Computed values

formula  symmetry  measured  theory  result
Mg2Si2C2O3  P-3m1  -  r2SCAN  net magnetic moment 0.00 μB/atom
trigonal CaSi₂B₂O₈  P3̄  CaSi2B2O8 (Pnma): volume 10.46 Å³/atom (diffraction)  r2SCAN  volume 10.7 Å³/atom
hexagonal TiMgB₄  P6/mmm  -  r2SCAN  volume 9.1 Å³/atom
hexagonal MoWTe₄  P6̄m2  -  HSE06+D3  calculated band gap 0.92 eV